First-principles data

* TiRuFeGe (F4̄3m): r²SCAN atomic volume 13 Å³ per atom
* Y2Sc4InN7 (Imm2): GGA-PBEsol calculated largest eigenvalue gap in the neighborhood of the Fermi level 0.318 eV, calculated energy gap between occupied and unoccupied states 0.318 eV
* NaLiCO₃ (P6₃/mmc): r²SCAN atomic volume 12 Å³ per atom; vs experiment: NaLiCO3 (P1): volume 10.78 Å³/atom (295 K, diffraction)
* Zr3MoZn2 (Cmmm): r²SCAN elastic-constant Debye temperature T_D 305.9 K
* CaMnFeSi₂ (I4̄m2): r²SCAN density of states within about 0.4 eV of the Fermi energy 0.470 states/eV per atom, degree of spin polarisation around E_F -14.92 %, largest single-site spin moment (m_max) 2.713 μ_B
* FePt₂Ni₅ (Cmmm), point defect V_Ni⁰ (site 2 of 3), 32-atom host supercell: HSE net magnetic moment of the simulation cell (spin only) 34.09 μ_B, largest single-site spin moment (m_max) 3.617 μ_B
* Cu₂HgSnTe₄ (Fmm2): HSE12 calculated VBM–CBM gap 0.6 eV
* In₄AlP₄Sb (112̄0) surface (Cm), 4.2 Å thin film: HLE17 calculated minimum direct band gap 2.271 eV
* ZrVSe₄ (100) surface (P2₁), 11.1 Å thin film: HSE magnetization M 0.2 μ_B/atom
* LaUAs₂ (110) surface (P4/mmm), 11.8 Å thin film: GGA-PBEsol density of states within about 0.2 eV of the Fermi energy 1.998 states/eV per atom, degree of spin polarisation around E_F 82.73 %, largest single-site spin moment (m_max) 2.186 μ_B
* RbK₂Mn₂F₇ (I4/mmm), point defect Fe_Mn, 1 out of 4: r²SCAN (remark: not the ground state) a 4.203 Å, c lattice constant 21.42 Å, average distance from the impurity site to the 6 nearest atoms 2.070 Å, ΔV/V (per-atom volumes) -0.880 %
* LaTiAlGe₂ (I4̄m2): DFT-LDA density of states within about 0.4 eV of the Fermi energy 0.799 states/eV per atom
* Nb₃N (Pnma): PET-OMat-S (machine-learned potential) ΔE_f -0.6 eV per atom
* Pt2PdIn4, (10-11) film, about 7 Å thick (on the ordered crystal's own axes), with Al for the outermost In: r²SCAN calculated VBM–CBM gap 0.0 eV
* InAl₂GaAs₂Sb₂ (Cm): N12 hole effective mass (harmonic mean over directions) 0.144 mₑ, shear modulus (VRH average) 31.61 GPa, E_VRH 79.92 GPa, ω_max(Γ) of the simulation cell 328.2 cm-1, polycrystalline Poisson's ratio ν (Hill average) 0.264, Vickers hardness (empirical model) 4.774 GPa
* Al₄N₂PSb (Amm2): r²SCAN density of states within about 0.4 eV of the Fermi energy 0.171 states/eV per atom